First-principles data

In the lab, MgO (Fm-3m) shows a volume of 9.34 Å³/atom (300 K, diffraction). DFT-LDA gives magnesia (P4/mmm, #123) an average volume per atom of 15.3 Å3/atom. DFT (PBE) predicts that ZrMoSi4 (P2, #3) (under uniaxial strain of +1.6% in the [001] direction) has a maximum distance from Zr to its first-shell neighbors of 3.357 Å and an average transverse strain of -0.311 %. DFT (PBEsol) gives PbSn4Se5 (I4/mmm, #139) an average volume per atom of 26.7 Å3/atom. DFT-LDA gives rutile-type molybdenum(IV) oxide a N(E) within ~0.2 eV of E_F of 0.326 states/eV per atom. HSE06@PBE predicts that a 2D sheet of Ge2PBr (+1.2% uniaxial strain along the shortest lattice vector) has a theoretical direct gap E_g,dir of 1.720 eV. GLLB-SC predicts that Li8HfO6 (R-3, #148) has a theoretical direct gap E_g,dir of 9.023 eV. GFN1-xTB (tight binding) predicts that Al6P5N (P31m, #157) ((0001) plane strained biaxially by +2.4%, remaining dimensions unchanged) has a ΔE vs. the undeformed cell of 11.98 meV atom⁻¹ and an average in-plane stress (tensile positive) of 3.789 GPa. LAK predicts that WSnS4 (Imma) (+1% uniaxial strain along [010]) has a N(E) within ~0.4 eV of E_F of 0.345 states/eV per atom. DFT (PBEsol) gives Cr3TaCN3 (P3m1, #156) (under uniaxial strain of -0.8% in the [0001] direction) a wavenumber of the lowest-lying optical phonon at the Brillouin zone centre (negative if imaginary) of 150.3 cm-1. DFT (PBEsol) predicts that ZrMoMn2Ru4 (R-3m, #166) (-0.75% isotropic strain within the (0001) plane) has a theoretical band gap of 0.00 eV. MACE-MPA-0 (machine-learned potential) predicts that ordered Sc0.6In0.4N (C2/m, #12) (under uniaxial strain of -0.5% in the [001] direction) has an average volume per atom of 12.0 Å3/atom. DFT (r2SCAN) gives ordered AlSb0.8As0.2 (I-4, #82) a C13 of 43.00 GPa, a C33 of 91.31 GPa, a C44 of 44.05 GPa, a Hill-averaged Poisson ratio of 0.255, an empirical-model Hv of 5.225 GPa and a speed of sound (longitudinal, polycrystalline) of 5.047 km/s. PET-OMat-S (machine-learned potential) gives TiTaRuAl (P4mm, #99) a K_0 of 155 GPa. DFT (PBEsol) predicts that MgZn5S3Se3 (P3m1, #156) has an average volume per atom of 21.4 Å3/atom. DFT (PBE) gives Li3PTe4 (I-42m) a harmonic mean of the directional hole effective masses of 0.725 m_0. DFT (PBE) gives ordered Zr0.5Ti0.5O2 (I-4m2, #119) (-0.8% isotropic strain within the (001) plane) an average volume per atom of 13.1 Å3/atom. PBEsol0 gives ordered Mg0.5Zn0.5Se (P3m1, #156) a theoretical direct gap E_g,dir of 3.161 eV. DFT (PBE) gives CoNiGeSi (Pmn2_1, #31) a N(E) within ~0.2 eV of E_F of 0.340 states/eV per atom. WC gives VCoSi (Pnma, #62) (remark: doubtful: the average over energy may be far from the value at the Fermi level itself, and can even change the other way) a N(E) within ~0.4 eV of E_F of 0.756 states/eV per atom. PBE+D3(BJ) predicts that Ca2H2ClBr (P4mm, #99) (-1% isotropic strain within the (001) plane) has an average volume per atom of 17.5 Å3/atom. PET-MAD-S 1.6 (machine-learned potential) predicts that In5Al2N7 (R-3m, #166) has a wavenumber of the lowest-lying optical phonon at the Brillouin zone centre (negative if imaginary) of 60.93 cm-1. hybrid DFT (HSE06) predicts that Hf2ZrSe6 (P-31m) (at 3 GPa) has a theoretical band gap of 0.37 eV. Experiment gives Ba2YTaO6 (Fm-3m) a band gap of 4.6 eV (powder, diffuse reflectance). HSE06@PBE gives barium yttrium tantalate (P4/mmm, #123) a theoretical band gap of 4.34 eV. DFT (PBE) gives KAgN2O4 (Cm, #8) a mass density of 2.601 g cm⁻³, a mean nearest-neighbour distance of 1.565 Å, a unit-cell parameter a of 8.644 Å, a b of 4.275 Å, a unit-cell parameter c of 8.311 Å and an angle between the a and c axes of the conventional cell of 96.51 °. GFN1-xTB (tight binding) predicts that TaSi4C5 (P3m1, #156) has a N(E) within ~0.2 eV of E_F of 0.287 states/eV per atom. DFT (PBEsol) gives BaMg2S3 (Cmcm) a mass density of 3.091 g cm⁻³, a mean nearest-neighbour distance of 2.540 Å, a unit-cell parameter a of 9.029 Å, a b of 11.83 Å, a unit-cell parameter c of 5.677 Å and a mean distance between the magnesium site and the 4 closest atoms of 2.426 Å. PBE+U predicts that CaNi2Cr2O8 (P1, #1) has an enthalpy of formation of -1.83 eV per atom. PET-MAD-S 1.6 (machine-learned potential) predicts that CdGa5 (P-6m2, #187) (remark: without LO-TO splitting) has a highest Γ-point phonon frequency of 143 cm-1. Experiment gives unstrained CuCr2Se4 (Fd-3m) a volume of 19.72 Å³/atom (293 K, diffraction). DFT (PBEsol) predicts that spinel CuCr2Se4 (under uniaxial strain of -0.8% in the [001] direction) has an average volume per atom of 19.0 Å3/atom. As measured, GeSe (Pnma) has a volume of 22.57 Å³/atom (diffraction). DFT (PBEsol) gives rock-salt germanium monoselenide (Fm-3m, #225) an average volume per atom of 21.5 Å3/atom. SevenNet-l3i5 (machine-learned potential) predicts that Al8P5As3 (Pm) has a K_0 of 79 GPa. DFT (PBEsol) gives TaNbP2 (Pmm2) (-2% uniaxial strain along [010]) a maximum distance from Nb to its first-shell neighbors of 2.520 Å and an average transverse strain of 0.680 %.